Calculated properties

Sr2CoWS6 (space group Fm-3m) (at 4 GPa) was studied in PBE, where its net spin moment equals 0.11 Bohr magnetons per atom. Within rev-vdW-DF2, BiFeO3 (space group P4mm) (remark: not the ground state) is found to have a net spin moment of 0.94 Bohr magnetons per atom. In the lab, BiFeO3 (perovskite) shows a saturation moment per atom of 0.01 μB (in a saturating field, 5 K, weak ferromagnetism of canted antiferromagnet, epitaxial film, SQUID magnetometry). Within PBE, L21 FeCo2Ge is found to have a net spin moment of 1.42 Bohr magnetons per atom. Experimentally, it has a saturation moment per atom of 1.39 μB (at 4.2 or 5 K). FeSbCl (space group Pmn21) (on the lattice of FeBiCl) was studied in LDA, where its net spin moment equals 0.84 Bohr magnetons per atom. Ni (space group I4/mmm) was studied in AM05, where its net spin moment equals 0.59 Bohr magnetons per atom. Measurements on Ni (fcc, Fm-3m) find a saturation moment per atom of 0.616 μB (ground state, T = 0). Within WC, Co2BeO3 (space group Imm2) ((001)-plane biaxial strain: -3%) is found to have a net spin moment of 0.00 Bohr magnetons per atom. Within PBE, MnCoB2 (space group Pmn21) is found to have a net spin moment of 0.50 Bohr magnetons per atom. In experiments on Co0.5Mn0.5B (alloy, Pnma), the saturation moment per atom is 0.4245 μB (VSM). MnTe (space group Cmc21) was studied in HSE06, where its net spin moment equals 0.00 Bohr magnetons per atom. LaSmSb2Te2 (space group P4mm) ((100)-plane biaxial strain: +1.5%) was studied in PBEsol, where its net spin moment equals 0.87 Bohr magnetons per atom. InPt2Eu2 (space group C2/c) was studied in PBE+U, where its net spin moment equals 2.86 Bohr magnetons per atom. BiMn (space group P63/mmc) was studied in PBE, where its net spin moment equals 1.73 Bohr magnetons per atom. When BiMn (P63/mmc) is measured, the saturation moment per atom is 1.98 μB (NiAs type, annealed above 200 C). Within WC, Ni2PdCo (space group R3m) is found to have a net spin moment of 0.82 Bohr magnetons per atom. Within LDA, CdMnO2 (space group P4/mmm) (with the lattice vectors of MgCdO2) is found to have a net spin moment of 1.23 Bohr magnetons per atom. VRu2NiSi4 (space group Pm) (on the lattice of HfRu2NiSi4) was studied in PBEsol, where its net spin moment equals 0.13 Bohr magnetons per atom. Within PBE, VLiAsO5 (space group Pnma) (+1.5% [100] uniaxial strain, lateral dimensions fixed) is found to have a net spin moment of 0.12 Bohr magnetons per atom. Within PBE, FeNaO2 (space group C2/m) ((100)-plane biaxial strain: +0.8%) is found to have a net spin moment of 0.00 Bohr magnetons per atom. Measurements on unstrained FeNaO2 (R-3m) find a saturation moment per atom of 1.25 μB (in a saturating field, pulsed-field magnetization to 25 T).